First-principles data

When h-boron nitride is calculated with LDA, the volume is 8.6 Å³ per atom. In experiments on BN (P63/mmc), the volume is 9.04 Å³/atom (diffraction).
We ran SCAN+rVV10 on ordered Mo0.5W0.5Ge2 (Cmmm) (at 9 GPa) and found that its volume is 14.1 Å³ per atom.